Computed values

crystal	space group	system	theory	remark	result	experiment
RuSnSr2O6	I4/m	-	DFT (r2SCAN)	doubtful: it includes the strain energy of another functional's geometry	E_form -2.2 eV/atom	-
Al3Mg2La	P6/mmm	-	DFT (PBEsol)	-	D(E) averaged from about 0.2 eV below to about 0.2 eV above EF 0.462 states/eV per atom; isotropic shear modulus μ (Hill approximation) 40.30 GPa; Young's modulus E in the Hill approximation 98.68 GPa; elastic constant C11 109.0 GPa; elastic constant C12 34.40 GPa; elastic constant C13 30.11 GPa	-
rock-salt calcium monosulfide	Fm-3m	-	PET-OMat-S (machine-learned potential)	-	atomic volume 23 Å³/atom	volume = 23.03 Å³/atom (diffraction)
ScI3 (scandium(III) iodide)	P-31m	-	PBE+D3(BJ)	-	atomic volume 37 Å³/atom	-
FeMn	P4/mmm	-4.5% (100) biaxial strain	PET-OMat-S (machine-learned potential)	without LO-TO splitting	highest-frequency Γ mode without LO–TO splitting 279 cm^-1	-
Mn2Ti6NaO13	R-3	-	PBE+U	-	atomic volume 12 Å³/atom	-
GeSi5C5Sn	P3m1	+2.4% biaxial (0001) strain at constant perpendicular cell length	rev-vdW-DF2	-	D(E) averaged from about 0.4 eV below to about 0.4 eV above EF 0.160 states/eV per atom; strain-induced change in total energy 19.47 meV/atom; mean in-plane stress (negative in compression) 9.548 GPa	-
CdSe (cadmium(II) selenide)	-	atomically thin sheet	hybrid DFT (HSE06)	-	IP 5.6 eV	-
Zr2TaN3	I4/mmm	-	DFT-LDA	-	D(E) averaged from about 0.2 eV below to about 0.2 eV above EF 0.361 states/eV per atom	-
Pb3SO6	Cmcm	-	DFT (r2SCAN)	-	effective mass of electrons 0.79 m_0	-
Ti2CN	P3m1	-	DFT (PBE)	-	D(E) averaged from about 0.4 eV below to about 0.4 eV above EF 0.312 states/eV per atom	-
MoS3	-	sheet, +1% biaxial strain in its plane	DFT (PBEsol)	-	computed lowest direct bandgap 0.766 eV	-
ordered Hf0.5Zr0.5O2	P21	-1.2% (001) biaxial strain	DFT (PBEsol)	doubtful	harmonic average of the effective mass of holes over crystal directions 2.977 m_0	-
Sn3CuO4	-	atomically thin sheet	DFT (PBEsol)	doubtful	net spin moment 0.1 Bohr magnetons per atom	-
HfAl2CaO6	R32	-	DFT (PBEsol)	-	ρ 6.222 g/cm3; average nearest-neighbor distance ⟨dNN⟩ 1.935 angstrom; lattice parameter a 5.218 angstrom; unit-cell parameter c 12.51 angstrom; average nearest-neighbor distance at the 12-coordinate Ca site 2.622 angstrom	-
ordered Hg0.5Cd0.5Se0.5Te0.5	Pmm2	-3% (010) biaxial strain	PBEsol+D3(BJ)	-	strain-induced change in total energy 11.41 meV/atom; mean in-plane stress (negative in compression) -1.982 GPa	-
GeZrO3	Amm2	on the lattice of GeSnO3	DFT (PBE)	-	effective mass of electrons 0.55 m_0	-
Co	Im-3m	-	WC	-	net spin moment 1.7 Bohr magnetons per atom	saturation moment per atom = 1.41 μB (bcc)
Fe4CaP2	P42/mnm	-	DFT (PBE)	-	net spin moment 0.5 Bohr magnetons per atom	-
InZr2N2	I4/mmm	external pressure of 2 GPa	DFT (PBEsol)	-	atomic volume 16 Å³/atom	-
Ba2ZrMoO6	Fm-3m	-1.2% uniaxial strain along [111]	SevenNet-l3i5 (machine-learned potential)	-	strain-induced change in total energy 1.060 meV/atom; longitudinal stress in uniaxial tension (+) or compression (−) -1.919 GPa	-
InBSF4	F-43m	-	DFT (PBE)	-	ρ 4.120 g/cm3; average nearest-neighbor distance ⟨dNN⟩ 1.868 angstrom; lattice parameter a 7.222 angstrom; average nearest-neighbor distance at the 20-coordinate S site 3.034 angstrom	-
Sn2AuPd	P-3m1	[0001] axis strained uniaxially by +2%	DFT (PBEsol)	-	D(E) averaged from about 0.2 eV below to about 0.2 eV above EF 0.326 states/eV per atom; average Fermi velocity 10.06 10⁵ m/s; strain-induced change in total energy 2.544 meV/atom; longitudinal stress in uniaxial tension (+) or compression (−) 2.062 GPa	-
Zr2CN	P4/mmm	on the lattice of Nb2CN	LAK	-	D(E) averaged from about 0.2 eV below to about 0.2 eV above EF 0.204 states/eV per atom	-
HfSiC2	Pm	-	PET-OMat-S (machine-learned potential)	-	atomic volume 13 Å³/atom	-
ordered InSbS1.5Te1.5	Cm	in the unit cell of Bi2Sb2S3Te3	DFT (PBEsol)	-	average nearest-neighbor distance ⟨dNN⟩ 2.737 angstrom; average nearest-neighbor distance at the 6-coordinate In site 2.918 angstrom	-
K2NiO2	I4/mmm	-	DFT (PBEsol)	-	lattice parameter a 3.918 angstrom; unit-cell parameter c 12.63 angstrom; ρ 2.892 g/cm3; average nearest-neighbor distance ⟨dNN⟩ 2.093 angstrom; minimum first-shell distance around O 1.684 angstrom; d_max from O to its first coordination shell 1.684 angstrom	a = 3.953, c = 12.838 Å (diffraction)
ordered In1.5Al0.5NSb	Pmm2	[010] axis strained uniaxially by -1.6%	DFT (PBEsol)	-	computed energy gap 0.0 eV	-
B2NP	R3m	+2% (0001) biaxial strain	GFN1-xTB (tight binding)	-	strain-induced change in total energy 10.08 meV/atom; mean in-plane stress (negative in compression) 8.900 GPa	-
Ga3ScO6	Cm	-	DFT-LDA	-	computed energy gap 2.7 eV	-
GeSiO4	P21	-	DFT (PBEsol)	-	ρ 2.916 g/cm3; average nearest-neighbor distance ⟨dNN⟩ 1.640 angstrom; lattice parameter a 4.985 angstrom; lattice parameter b 8.446 angstrom; unit-cell parameter c 5.105 angstrom; angle between the a and c axes of the conventional cell 119.2 deg	-
MnCoSb	I-4m2	-	DFT (PBEsol)	not the ground state	atomic volume 16 Å³/atom	-